Within PET-OMAD-S (machine-learned potential), W2AgLaO8 [C2/m] (-1% biaxial strain in the (001) plane) is found to have a V/N of 14 Å3/atom.
perovskite CrLuO3 (+1% biaxial strain in the (001) plane) was studied in DFT (PBEsol) (remark: not the ground state), where its V/N equals 11 Å3/atom.
BaCuHfO4 [I4mm] (at 8 GPa) was studied in PET-OMAD-S (machine-learned potential), where its V/N equals 12 Å3/atom.
SnGe [F-43m] (at 6 GPa) was studied in CHGNet 0.3.0 (machine-learned potential), where its V/N equals 27 Å3/atom.
Within SevenNet-0 (machine-learned potential), Hf2LaKO6 [P4/mmm] is found to have a V/N of 14 Å3/atom.
Sn2Pb5S5Se2 [R3m] (-1.5% biaxial strain in the (10-10) plane) was studied in DFT (PBE), where its V/N equals 27 Å3/atom.
Experiment gives MnGeO3 (Pbca) a volume of 12.07 Å³/atom (diffraction). MnGeO3 [R3c] was studied in PET-OMat-S (machine-learned potential) (remark: not the ground state), where its V/N equals 10 Å3/atom.
Ti5HfN6 [C2/m] (-1.6% uniaxial strain along [100]) was studied in DFT (PBEsol), where its V/N equals 10 Å3/atom.
In the lab, MgO (Fm-3m) shows a volume of 9.33 Å³/atom (diffraction). Within DFT (PBE), rock-salt MgO is found to have a V/N of 10 Å3/atom.
Measurements on InTe (Fm-3m) find a volume of 29.22 Å³/atom (diffraction). Within DFT (LDA), InTe [R3m] is found to have a V/N of 34 Å3/atom.
Experimentally, GeS (Pnma) has a volume of 20.54 Å³/atom (diffraction). Within DFT (r2SCAN), rock-salt GeS is found to have a V/N of 20 Å3/atom.
ordered Sn0.5Ge0.5O2 [P21/c] was studied in PET-OMat-S (machine-learned potential), where its V/N equals 11 Å3/atom.